Computed values

Q: What does LAK give for 3C-SiC (P = 7.5 GPa)?
A: The volume per atom is 10.1 Å3/atom.
When SiC (F-43m) at ambient pressure is measured, the volume is 10.35 Å³/atom (diffraction).